DFT results

Formula & Space group & System & measured & Method & Remark & Highest optical phonon frequency at Γ [cm-1] \\
\hline
Si$_{6}$GeC$_{5}$ & P31m & +3% [1$\bar{1}$00]/[0001] shear strain & - & HSE06 hybrid DFT & without LO-TO splitting & 833 \\
Li$_{3}$NbSe$_{3}$Te & R3m & - & - & DFT (PBEsol) & without LO-TO splitting & 406 \\
ε-cobalt monosilicide & - & uniaxial strain ∥ [111]: +1.5% & unstrained CoSi (B20 cubic, P213): highest zone-centre phonon = 423.4 cm⁻¹ (single crystal, 40 K, inelastic neutron scattering) & r2SCAN meta-GGA & without LO-TO splitting & 440 \\
BiFeB$_{2}$O$_{6}$ & R$\bar{3}$ & - & - & DFT (PBEsol) & not the ground state; without LO-TO splitting & 1210 \\
CuF & I4/mmm & - & - & rVV10 & without LO-TO splitting & 225 \\
Al$_{3}$BN$_{2}$P$_{2}$ & P$\bar{4}$m2 & P = 4 GPa & - & DFT (PBEsol) & without LO-TO splitting & 733 \\
WSe3 & Im-3 & -3% biaxial strain in the (001) plane & - & DFT (PBEsol) & without LO-TO splitting & 296 \\
fluorite-type PtIn$_{2}$ & - & +2.4% biaxial (111) strain at constant perpendicular cell length & - & HSE06 hybrid DFT & without LO-TO splitting & 126 \\